DFT results

With PBEsol+DMFT, we obtain for the point defect Ga_Nb in NbO in Pm-3m (substitution level 1/12) a largest screened d-shell local moment in the paramagnetic phase of 0.114 Bohr magnetons and a highest instantaneous on-site magnetic moment of the d electrons of 1.582 Bohr magnetons.

Calculations on the point defect Fe_Sn in CsI6RbSn in F-43m (substitution level 1/4) with TPSSh (remark: doubtful: the result may have an error that comes from the set-up or the analysis) yield a calculated max. energy gap near EF of 0.463 eV.

Calculations on a two-dimensional crystal of Se2Ta in Cmce (1 ML) with rev-vdW-DF2 yield a workfunction of 5.61 eV. Experiment gives Se2Ta (P63/mmc) a work function of 5.5 eV (film, 4 layers, in-situ ultraviolet photoemission).

Calculations on the point defect Ni_Pb in galena (PbS) (substitution level 1/16) with GGA-PBEsol yield a net μ_spin per cell of 2 Bohr magnetons and a maximum local spin moment of 0.977 Bohr magnetons.

With r2SCAN+rVV10, we obtain for the (110) surface plane of ordered Zr0.5Ti0.5O2 in I41md (9.4 Å thick film) a VBM depth below vacuum of 7.74 eV.

Calculations on the (110) surface of TiRhCoSn in F-43m (8.7 Å film) with rVV10 (remark: not the ground state) yield an average DOS within approximately ±0.2 eV of the Fermi level of 0.776 states/eV per atom, a degree of spin polarisation around EF of 2.25 % and a maximum local spin moment of 0.772 Bohr magnetons.

Calculations on the (110) surface plane of Au8Pd in I4/mmm (6.1 Å thick film) with WC yield a workfunction of 5.00 eV.

With HISS+SOC, we obtain for the (100) surface plane of Al2BaS4 in P4/nbm (15.3 Å thick film) a calculated VBM–CBM gap of 5.02 eV. In the lab, bulk Al2BaS4 (cubic, Pa-3) shows a band gap of 4.1 eV.

With DFT-LDA, we obtain for a vanadium dopant on a Sn site in stannite-type CoCu2Se4Sn (substitution level 1/4) a substitution energy of 0.13 eV.

Calculations on AgAu4Mg2Zn in P4/mmm with GAM yield an average DOS within approximately ±0.4 eV of the Fermi level of 0.271 states/eV per atom.

With HSE, we obtain for the neutral point defect V_O (5-fold site) in AgBa2O6Sb in I4/m (simulation box of 50 atoms) a calculated max. energy gap near EF of 1.228 eV and a calculated HOMO-LUMO gap of 0.443 eV.

With GGA-PBEsol, we obtain for ordered Si0.5Ge0.5 in P21 an atomic volume of 19.0 Å3/atom.